1. HfSSe (P2_1/m, no. 11), nanosheet, thickness of 3 layers: PBE+D3(BJ) electron affinity 5.13 eV
2. rutile HfO2: r2SCAN+rVV10 volume 12.5 Å³ per atom [experimental value: HfO2 (P21/c): volume = 11.53 Å³/atom (diffraction)]
3. SrNi2As2 (I4/mmm): GGA-PBE density of states within about 0.2 eV of the Fermi level 0.647 states/eV per atom
4. Al3P2As (Pmn2_1, no. 31), (100) face, t_film = 3.9 Å: DFT-LDA ionization potential 6.06 eV
5. Nb2W2S5Se3 (P3m1, no. 156), Br-on-Se substitution (Br_{Se}) (site 2 of 3), substitution level 1/9: PBE+D3(BJ) lattice constant a 3.268 Å, lattice constant c 24.62 Å, mean distance from the doped site to its 3 nearest neighbours 2.630 Å, change in volume per atom 0.187 %
6. Ni2Ga3 (P-3m1, no. 164), (0001) face, t_film = 14.8 Å: GGA-PBEsol work function 4.53 eV
7. Pb2Pd3As (R-3m, no. 166), neutral Pb antisite on the Pd site (Pb_{Pd}), 24-atom simulation cell: GGA-PBE mean outward shift of the defect site's first shell of neighbours 0.110 Å, largest shift of a host atom 0.226 Å
8. B4N3P (R-3m, no. 166), nanosheet, thickness of 2 layers: DFT-LDA ionization potential 6.19 eV